Simulation summary

- Bi3SbO2Te4 (Cm), on the lattice of Bi3SbO2Se4: hybrid DFT (HSE06) computed direct gap Eg,dir 0.927 eV
- RhNiCu (P3m1): optB88-vdW N(E) within ~0.2 eV of EF 1.190 states/eV per atom, average Fermi velocity 2.957 10⁵ m/s, electron spin polarization in an energy window around EF -31.95 %, largest local magnetic moment (spin contribution) 0.649 μB
- CdAl4As4S (R3m): DFT-PBEsol (remark: doubtful) c-axis κ_lat at 300 K 7.241 W/mK
- MgZn4S3Te2 (Imm2), +1% uniaxial strain along [100]: DFT (r2SCAN) a 4.095 Å, unit cell dimension b 4.086 Å, lattice parameter c 28.40 Å, D_calc 4.453 g/cm³, mean nearest-neighbor separation 2.440 Å, min. Te–1NN distance 2.598 Å
- SnGeSeTe (P2_1/m), +2% uniaxial strain along [010]: DFT (LDA) E_strain 1.912 meV/atom, uniaxial stress σ (positive in tension) 1.147 GPa
- In2AlGaS4 (Cm): r2SCAN+D3(BJ) E_f -0.86 eV per atom
- MgLi2SnTe4 (I-4): hybrid DFT (HSE06) V/N 32.9 A^3/atom
- TiPt2S3Se3 (Cm), -1.5% biaxial strain in the (001) plane: rVV10 V/N 20.9 A^3/atom
- Ba2Br5 (Ibam): hybrid DFT (HSE06) V/N 33.3 A^3/atom
- In5GaAs3PSb2 (P1), -1.2% biaxial strain in the (010) plane: DFT (r2SCAN) E_strain 2.126 meV/atom, mean biaxial stress (tension positive) -0.998 GPa
- Hf6MoW2Pd3 (Cmmm): DFT-PBEsol (remark: doubtful: it relaxed to a cell whose proportions differ from the given one's by over 8%) V/N 17.7 A^3/atom
- Ti2FeIr2PdAl2 (P-4m2), +1% biaxial strain in the (001) plane: DFT (r2SCAN) frequency of the lowest Γ-point optical mode (negative values denote imaginary frequencies) 111.9 cm⁻¹
- CdI2-type HfSe2, -1.6% uniaxial strain along [11-20]: r2SCAN+rVV10 E_strain 2.585 meV/atom, uniaxial stress σ (positive in tension) -2.019 GPa
- In2Ga3P5 (I-4m2): PET-MAD-S 1.6+D3(BJ) (machine-learned potential) E_f -0.43 eV per atom
- In2CCl2 (P-3m1): DFT (LDA) E_f -0.22 eV per atom
- SrCu2Ga (C2/m): HISS frequency of the lowest Γ-point optical mode (negative values denote imaginary frequencies) 67.99 cm⁻¹
- TiRuIrAl (F-43m): DFT (LDA) V/N 13.5 A^3/atom
- HfGe3O8 (Pm): DFT-PBEsol V/N 13.9 A^3/atom
- BaBO3 (P1): mBEEF (remark: doubtful) hole conductivity effective mass (directional harmonic mean) 3.857 m_e
- Cu4SnSiS6 (Cm), -1.2% biaxial strain in the (001) plane: hybrid DFT (HSE06) computed direct gap Eg,dir 1.550 eV, E_strain 2.375 meV/atom, mean biaxial stress (tension positive) -1.660 GPa [measured: unstrained Cu2Sn0.5Si0.5S3 (alloy, Cc): band gap 1.4 eV]
- CaZnAsH (R-3m): PET-MAD-S 1.6 (machine-learned potential) frequency of the lowest Γ-point optical mode (negative values denote imaginary frequencies) 77.54 cm⁻¹
- Sr2Ga2Al (Immm): DFT (r2SCAN) N(E) within ~0.2 eV of EF 0.600 states/eV per atom, ħω_p (directional average) 3.748 eV, direction-averaged ρλ 19.84 10⁻¹⁶ Ω m²
- FeS (P6_3/mmc): SCAN+rVV10 (remark: doubtful) average Fermi velocity 2.509 10⁵ m/s
- CaAg3Ga (I4mm): r2SCAN-L V/N 21.3 A^3/atom